Calculations on Zn2SnSiN4 in Pmn2_1 with optB86b-vdW yield a computed widest gap near the Fermi level of 1.245 eV and a computed gap between filled and empty levels of 1.245 eV.

With PBEsol, we obtain for a substitutional carbon impurity at the nitrogen site (site 3 of 4) in Zr4Ti2NbN7 in R-3m (3.57% C) (remark: doubtful: the cells may differ in a second way, such as a distortion that only some of them made, so their differences needn't come from the stated change) a density of states within about 0.4 eV of the Fermi level of 0.365 states/eV per atom.

Calculations on V3C2 in Cmcm with PBEsol yield an elastic Debye temperature of 840.5 K.

With r²SCAN, we obtain for a substitutional oxygen impurity at the nitrogen site in TaN (tantalum(III) nitride) in I4_1md (1 in 18) a lattice constant a of 2.905 Å, a lattice constant c of 10.24 Å, a mean distance from the doped site to its 6 nearest neighbours of 2.259 Å and a change in volume per atom of 0.196 %.

Calculations on a substitutional copper impurity at the aluminum site (site 2 of 2) in grossite (monocalcium dialuminate) (1 in 16) with PBEsol yield a net spin moment of the cell of 2 μB and a largest spin moment on one atom of 0.882 μB.

With LDA, we obtain for a substitutional chlorine impurity at the oxygen site (1-fold site) in BaSrS2O8 in P-3m1 (1 in 24) a computed widest gap near the Fermi level of 2.560 eV and a computed gap between filled and empty levels of 0.617 eV.

With HSE06, we obtain for BaMgAu2Al2 in P-3m1 (remark: doubtful: it includes the strain energy of another functional's geometry) a formation energy of -0.6 eV per atom.

With HSE06, we obtain for a (100) slab of Ba2As in I4/mmm (7.4 Å film) a work function of 2.5 eV.

With r²SCAN, we obtain for a substitutional calcium impurity at the magnesium site (4-fold site) in Mg3Nb6O11 in P-3m1 (1 in 6) (remark: doubtful) a substitution energy of -0.3 eV.

With r²SCAN, we obtain for neutral antisite copper on the aluminum sublattice (next to 4 Al, 6 Cu and 2 Zr) in ZrCu7Al5 in C2 (26-atom cell) a density of states within about 0.4 eV of the Fermi level of 0.339 states/eV per atom.

With PBEsol, we obtain for Ag substituting for Mg in MgAlB4 in P6/mmm (1 in 4) a density of states within about 0.4 eV of the Fermi level of 0.139 states/eV per atom.

Calculations on a neutral N vacancy (next to 1 Al, 3 In and 2 Sc) in ScInAlN3 in P2/m (48-atom cell) with r²SCAN yield a mean outward shift of the defect site's first shell of neighbours of 0.034 Å and a largest shift of a host atom of 0.248 Å.

Calculations on Cu4Zr2TeS5 in Cm with vdW-DF-C09 (remark: doubtful: it includes the strain energy of another functional's geometry) yield an energy of mixing from Cu2ZrTe3 and Cu2ZrS3 in the C2/m structure of 21.44 meV/atom.

With r²SCAN, we obtain for a (100) slab of LaCoNiP2 in I-4m2 (5.7 Å film) (remark: doubtful) a largest spin moment on one atom of 0.370 μB.

Calculations on a (001) slab of Pb3Sn2Se5 in Immm (10.7 Å film) with HSE06 yield a computed band gap of 0.4 eV.

With HSE06, we obtain for CaCuBi in P31m a computed gap between filled and empty levels of 0.077 eV.

With r2SCAN+D4, we obtain for SiSe (silicon monoselenide) in Cmc2_1 an electron effective mass of 0.40 electron masses.

Calculations on the (100) surface of PdPb2 in I4/mcm (6.9 Å film) with rev-vdW-DF2 yield a density of states within about 0.2 eV of the Fermi level of 0.359 states/eV per atom.

Calculations on CoPSe in P21/c with r2SCAN+rVV10 yield a formation energy of -0.5 eV per atom.

With HSE06, we obtain for mullite-type Bi2Al4O9 a lattice constant a of 7.740 Å, a lattice constant b of 8.120 Å and a lattice constant c of 5.697 Å. In experiments on it, a = 7.713, b = 8.114, c = 5.691 Å (diffraction, on the paper's own axes).

With PBEsol, we obtain for a (100) slab of La2Mn2O3Se2 in I4/mmm (6.0 Å film) (remark: not the ground state) a surface energy of 0.9 J/m².

With BEEF-vdW, we obtain for a neutral Ge vacancy in Ti6PtGe2 in P-62m (27-atom cell) a density of states within about 0.4 eV of the Fermi level of 1.172 states/eV per atom.

With HSE06, we obtain for a (101) slab of α-thorium chloride (11.5 Å film) an electron affinity of 3.6 eV.

With rSCAN, we obtain for PtPd2In in P4/mmm a density of states within about 0.4 eV of the Fermi level of 0.726 states/eV per atom.

Calculations on a (100) slab of CaPd4Bi2 in P4_2/mnm (8.0 Å film) with HSE06 yield a density of states within about 0.2 eV of the Fermi level of 0.327 states/eV per atom.

With HSE06, we obtain for LuBiO4 in C2/c a volume of 13 Å³ per atom.

Calculations on a (100) slab of SrCo2Ga5 in Immm (9.9 Å film) with PBEsol yield a density of states within about 0.2 eV of the Fermi level of 0.648 states/eV per atom.

Calculations on In2PSb in I-42d with mBJ yield an electron effective mass of 0.06 electron masses.

Calculations on the (11-20) surface of Cd2HgZn2Se5 in R3m (8.3 Å film) with HSE06 yield a surface energy of 0.2 J/m².

With PBEsol, we obtain for a (11-20) slab of In4AlP4Sb in Cm (4.2 Å film) a computed band gap of 1.7 eV.

With r²SCAN, we obtain for a (010) slab of Co2Pt2NiAl in C2/m (3.7 Å film) a surface energy of 2.1 J/m².

With r²SCAN, we obtain for a neutral cesium-site vacancy in CsNa2Bi in Pmmn (32-atom cell) a mean outward shift of the defect site's first shell of neighbours of -0.057 Å and a largest shift of a host atom of 0.186 Å.